DFT results

NaBa3P (P63/mmc) was studied in PET-OMat-S (machine-learned potential), where its E_f equals -0.5 eV/atom. InAl3P2Sb2 (Cm, #8) was studied in PET-MAD-S 1.6 (machine-learned potential), where its cell volume per atom equals 26 Å^3/atom. Cr5Ir (P4/mmm, #123) was studied in DFT-PBEsol (remark: without LO-TO splitting), where its highest phonon wavenumber at q = 0 (without LO–TO splitting) equals 358 cm-1. Within DFT-PBEsol, In4Al5GaAs8Bi2 (C2) is found to have an excess enthalpy over a mechanical mixture of I-4m2 In2Al3As4Bi and I-4m2 In2Ga3As4Bi of -2.191 meV atom⁻¹. The V_Br (q = 0) defect in a sheet of Cu2SnBr6 (36-atom cell) was studied in DFT-r2SCAN, where its height difference Δz between the highest and lowest atoms equals 3.889 Å, its average outward displacement of the defect's nearest neighbors equals 0.660 Å and its max. displacement of host atoms equals 1.196 Å. Within vdW-DF2, HfTiInAl (I4/mmm) is found to have a cell volume per atom of 20 Å^3/atom. Within DFT-r2SCAN, HfNbCSn (P63mc, #186) is found to have a D(E) averaged from about 0.2 eV below to about 0.2 eV above EF of 0.509 states/eV per atom. HfTa4CN3 (Cm, #8) was studied in PET-OMAD-S (machine-learned potential), where its cell volume per atom equals 12 Å^3/atom. Pb substituting for Nb in NbS (P3m1) (1 in 18) was studied in AM05 (remark: doubtful: it includes the strain energy of another functional's geometry), where its substitution energy E_sub equals 4.0 eV. The Sb_i (q = 0) defect in Sr2YRh4Sb3 (P-4m2, #115) (30-atom cell) was studied in DFT-r2SCAN, where its D(E) averaged from about 0.4 eV below to about 0.4 eV above EF equals 0.569 states/eV per atom. The B_C defect (next to 4 Si) in Ta2TiSi2C5 (P3m1, #156) (1 in 15) was studied in DFT-r2SCAN, where its lattice parameter a equals 3.272 Å, its unit cell dimension c equals 13.54 Å, its mean distance between the dopant and its 4 nearest neighbours equals 2.019 Å and its atomic volume change ΔΩ/Ω0 equals 1.465 %. Within DFT-PBEsol, V5InB2 (Immm) is found to have a cell volume per atom of 13 Å^3/atom. Within DFT-r2SCAN, Rb4Fe2S5 (P-1, #2) (remark: not the ground state; doubtful: the cell isn't fully relaxed) is found to have a D(E) averaged from about 0.4 eV below to about 0.4 eV above EF of 0.344 states/eV per atom, a spin polarisation of the electronic states near the Fermi level of 38.64 % and a maximum local spin moment of 3.581 μB. Within DFT-r2SCAN, Y6Cu2Zn3Ag (I4mm, #107) (remark: doubtful: the k-mesh, or the interpolation on it, may be too coarse) is found to have a lattice parameter a of 4.989 Å and a unit cell dimension c of 21.42 Å. Within DFT-PBEsol, the (100) surface of VRhAs (Pnma) (9.1 Å film) is found to have a surface energy σ of 1.8 J m-2. Within DFT-PBEsol, Ni substituting for Ag in NaAg3S2 (Fd-3m) (1 in 12) is found to have a substitution energy E_sub of 0.6 eV. Cs3KS2 (P-4m2) was studied in DFT-PBEsol, where its isotropic shear modulus μ (Hill approximation) equals 5.98 GPa, its Young's modulus (Voigt–Reuss–Hill average) equals 16.00 GPa, its stiffness matrix element C11 equals 24.41 GPa, its stiffness matrix element C12 equals 15.07 GPa, its stiffness matrix element C13 equals 10.11 GPa and its stiffness matrix element C33 equals 29.06 GPa. Measurements on Pd2In (Pnma) find a formation enthalpy of -181.2 kJ/mol (powder, 320 K, liquid-tin solution calorimetry). Pd2In (Pnma, #62) was studied in DFT-PBEsol, where its E_f equals -0.5 eV/atom. Tl substituting for Cd in CdZn2Te3 (Cc) (1 in 6) was studied in DFT-PBEsol (remark: doubtful), where its substitution energy E_sub equals 1.2 eV. Within DFT-r2SCAN, Ga substituting for Ge in Zr3Nb2Ge3 (P63/mcm) (1 in 12) is found to have a D(E) averaged from about 0.4 eV below to about 0.4 eV above EF of 0.533 states/eV per atom. Within DFT-r2SCAN, Au3SbBi2 (100) (Cmcm, #63) (6.8 Å film) is found to have an average nearest-neighbor distance ⟨dNN⟩ of 2.835 Å, a vertical distance between the film's topmost and bottommost nuclei of 4.557 Å and a shortest interatomic distance of 2.755 Å. The P_N defect (next to 6 Nb) in TiNb2N3 (P-6m2, #187) (1 in 12) was studied in optB88-vdW (remark: doubtful: it includes the strain energy of another functional's geometry), where its substitution energy E_sub equals 3.3 eV. Within r²SCAN+rVV10, Co9AgCu2 (C2/m, #12) is found to have a D(E) averaged from about 0.4 eV below to about 0.4 eV above EF of 0.788 states/eV per atom, a spin polarisation of the electronic states near the Fermi level of -66.40 % and a maximum local spin moment of 2.014 μB. The Se_Te defect in ScSbTe (I4/mmm, #139) (1 in 10) was studied in DFT (LDA) (remark: doubtful: it includes the strain energy of another functional's geometry), where its substitution energy E_sub equals -0.4 eV.